Calculated properties

We ran r2SCAN+rVV10 on Ba3Sn2O5S2 (No. 199) and found that its mass density is 4.98 g/cm^3, its decomposition energy ΔEd (compound minus competing phases) is 259 meV atom⁻¹ and its crystal binding energy relative to isolated atoms is 4.96 eV atom⁻¹.

We ran r²SCAN on AlSi4C4N (Cmc21) and found that its mass density is 3.23 g/cm^3, its decomposition energy ΔEd (compound minus competing phases) is 13 meV atom⁻¹ and its crystal binding energy relative to isolated atoms is 6.30 eV atom⁻¹.

We ran r²SCAN on Li2Cu5S5 (C2) and found that its mass density is 4.34 g/cm^3, its crystal binding energy relative to isolated atoms is 3.68 eV atom⁻¹ and its DOS at EF is 0.537 per eV per atom.

We ran r2SCAN+rVV10 on BaTeF6 (No. 2) and found that its mass density is 5.41 g/cm^3 and its crystal binding energy relative to isolated atoms is 4.31 eV atom⁻¹.

We ran rev-vdW-DF2 on α-NF3 (No. 62) and found that its mass density is 1.97 g/cm^3 and its decomposition energy ΔEd (compound minus competing phases) is -476 meV atom⁻¹.

We ran r2SCAN+rVV10 on Be2TeSe (I-42d) and found that its mass density is 4.75 g/cm^3, its decomposition energy ΔEd (compound minus competing phases) is 27 meV atom⁻¹ and its crystal binding energy relative to isolated atoms is 3.92 eV atom⁻¹.

When LiSrAsO4 (P63) is calculated with r²SCAN, the mass density is 4.08 g/cm^3, the decomposition energy ΔEd (compound minus competing phases) is 20 meV atom⁻¹ and the crystal binding energy relative to isolated atoms is 4.85 eV atom⁻¹.

As measured, Cr5Si3 (I4/mcm) has a density of 5.82 g/cm³ (T1, tetragonal, calculated from X-ray lattice constants). When D8m Cr5Si3 is calculated with r²SCAN, the mass density is 5.86 g/cm^3, the decomposition energy ΔEd (compound minus competing phases) is 26 meV atom⁻¹, the crystal binding energy relative to isolated atoms is 4.12 eV atom⁻¹ and the DOS at EF is 0.53 per eV per atom.

When KBeBAs2 (No. 119) is calculated with r2SCAN+rVV10, the mass density is 3.83 g/cm^3, the decomposition energy ΔEd (compound minus competing phases) is 276 meV atom⁻¹ and the crystal binding energy relative to isolated atoms is 3.58 eV atom⁻¹.

We ran r²SCAN on Hf3Be2C4 (No. 58) and found that its mass density is 9.93 g/cm^3, its decomposition energy ΔEd (compound minus competing phases) is 268 meV atom⁻¹, its crystal binding energy relative to isolated atoms is 6.93 eV atom⁻¹ and its DOS at EF is 0.02 per eV per atom.

We ran r²SCAN on TiNbRu2 (No. 225) and found that its mass density is 9.42 g/cm^3, its decomposition energy ΔEd (compound minus competing phases) is 43 meV atom⁻¹, its crystal binding energy relative to isolated atoms is 6.46 eV atom⁻¹ and its DOS at EF is 0.84 per eV per atom.

We ran r2SCAN+rVV10 on Cu2WTe4 (No. 121) and found that its mass density is 7.01 g/cm^3, its decomposition energy ΔEd (compound minus competing phases) is 34 meV atom⁻¹ and its crystal binding energy relative to isolated atoms is 3.87 eV atom⁻¹.

We ran r2SCAN+rVV10 on (BF3)3(OF2)2 (No. 5) and found that its mass density is 2.25 g/cm^3, its decomposition energy ΔEd (compound minus competing phases) is 34 meV atom⁻¹ and its crystal binding energy relative to isolated atoms is 3.98 eV atom⁻¹.

When ordered ZnSnSb0.5As1.5 (No. 5) is calculated with r2SCAN+rVV10, the mass density is 5.62 g/cm^3, the decomposition energy ΔEd (compound minus competing phases) is 14 meV atom⁻¹ and the crystal binding energy relative to isolated atoms is 2.98 eV atom⁻¹.

When MnFeNi6 (No. 139) is calculated with r²SCAN, the mass density is 8.75 g/cm^3, the decomposition energy ΔEd (compound minus competing phases) is -2 meV atom⁻¹, the crystal binding energy relative to isolated atoms is 4.64 eV atom⁻¹ and the DOS at EF is 0.43 per eV per atom.

In experiments on Fe5Si3 (P63/mcm), the density is 6.474 g/cm³ (X-ray). When Fe5Si3 (No. 65) is calculated with revTPSS, the mass density is 7.33 g/cm^3 and the DOS at EF is 0.39 per eV per atom.

We ran r²SCAN on Ti2VB4C (R-3m) and found that its mass density is 4.85 g/cm^3, its crystal binding energy relative to isolated atoms is 6.74 eV atom⁻¹ and its DOS at EF is 0.291 per eV per atom.

We ran r2SCAN+U+rVV10 on CuTeCl5 (No. 5) and found that its mass density is 3.48 g/cm^3 and its decomposition energy ΔEd (compound minus competing phases) is 33 meV atom⁻¹.

When In2BiP (No. 122) is calculated with r2SCAN+rVV10, the mass density is 6.29 g/cm^3, the decomposition energy ΔEd (compound minus competing phases) is 37 meV atom⁻¹, the crystal binding energy relative to isolated atoms is 3.00 eV atom⁻¹ and the DOS at EF is 0.00 per eV per atom.

As measured, BN (F-43m) has a density of 3.49 g/cm³ (zincblende, ceramic, sintered compact) and a cohesive energy of 6.76 eV per atom (with the zero-point energy taken out). When c-BN is calculated with r²SCAN, the mass density is 3.50 g/cm^3, the decomposition energy ΔEd (compound minus competing phases) is 59 meV atom⁻¹ and the crystal binding energy relative to isolated atoms is 6.81 eV atom⁻¹.

We ran r2SCAN+rVV10 on Sc3AsSe3 (I4132) and found that its mass density is 4.62 g/cm^3, its decomposition energy ΔEd (compound minus competing phases) is 8 meV atom⁻¹ and its crystal binding energy relative to isolated atoms is 5.26 eV atom⁻¹.

We ran r²SCAN on TiNb4MoAlSn (No. 25) and found that its mass density is 7.85 g/cm^3, its decomposition energy ΔEd (compound minus competing phases) is 76 meV atom⁻¹, its crystal binding energy relative to isolated atoms is 5.58 eV atom⁻¹ and its DOS at EF is 1.09 per eV per atom.

When DyFe4Te4 (No. 65) is calculated with r²SCAN, the mass density is 7.05 g/cm^3, the decomposition energy ΔEd (compound minus competing phases) is 251 meV atom⁻¹ and the DOS at EF is 0.26 per eV per atom.

When Ni11BeGe4 (No. 141) is calculated with r²SCAN, the mass density is 8.98 g/cm^3, the decomposition energy ΔEd (compound minus competing phases) is 33 meV atom⁻¹, the crystal binding energy relative to isolated atoms is 4.64 eV atom⁻¹ and the DOS at EF is 0.43 per eV per atom.